DFT results

| Crystal | Space group | System | Theory | Average volume per atom [Å3/atom] | experiment |
|---|---|---|---|---|---|
| GaAl2PAs2 | I-4m2 | ε_biax = +3% in the (001) plane | PBE+D3 | 23 | - |
| PbSi6C | P1 | - | vdW-DF-cx | 19 | - |
| Ag5CuSn2 | P21/m | -1.2% uniaxial strain along [001] | DFT (PBEsol) | 17 | - |
| W | Im-3m | - | r2SCAN meta-GGA | 16 | volume 15.85 Å³/atom (298 K, diffraction) |